formula  symmetry  case  functional  remark  magnetic moment [Bohr magnetons per atom]  experiment
NiCu  Pmmn, no. 59  -  r2SCAN+rVV10  -  0.27  -
antiperovskite Co$_{3}$MgC  Pm$\bar{3}$m, no. 221  -  HSE  doubtful: the run may have ended in a false, metastable or unconverged electronic or spin state  1.06  -
Ti$_{2}$NiAg  P4/mmm, no. 123  with the lattice vectors of Sc$_{2}$NiAg  r²SCAN  -  0.72  -
Mg$_{2}$MnHgTe$_{4}$  P3m1, no. 156  -  M11  not the ground state  0.62  -
Zr2VCr  R-3m  -  LDA  -  0.33  -
GdNi$_{2}$B$_{2}$C  I4/mmm, no. 139  -  r²SCAN  -  1.21  saturation moment per atom = 1.2 μB (single crystal, in a saturating field, 1.5 K, extraction magnetometry)
MnPtNi$_{4}$  Cmmm, no. 65  -  HSE12s  -  1.44  -
Co$_{3}$Cu  P4/mmm, no. 123  -  GGA-PBEsol  -  1.19  -
CaFe$_{2}$Si$_{2}$  I4/mmm, no. 139  uniaxial [100] strain of +1%  SCAN+rVV10  -  0.78  -
FeAuF$_{6}$  R$\bar{3}$, no. 148  -  PBEsol+SOC  -  0.38  -
MnCo$_{4}$Ga$_{3}$  R$\bar{3}$m, no. 166  biaxial ε$_{∥}$ = -2.4%, (0001) plane  r2SCAN+rVV10  -  0.69  -
Gd$_{3}$RbTl$_{2}$S$_{6}$  C2/m, no. 12  -  B1WC  -  1.75  -
Ni3Sn-type Ni$_{3}$In  -  -  PBEsol+SOC  -  0.12  -
TaPd2Ni  P4/mmm  -1.2% biaxial strain in the (001) plane  r2SCAN+rVV10  -  0.19  -
Fe$_{3}$N  P6$_{3}$22, no. 182  -  PBEsol+SOC  -  1.44  saturation moment per atom = 1.51 μB (average per Fe atom)
MnHgCl2  C2/m  +2.4% biaxial strain in the (010) plane  HSE  doubtful: it relaxed to a cell whose proportions differ from the given one's by over 8%  0.00  -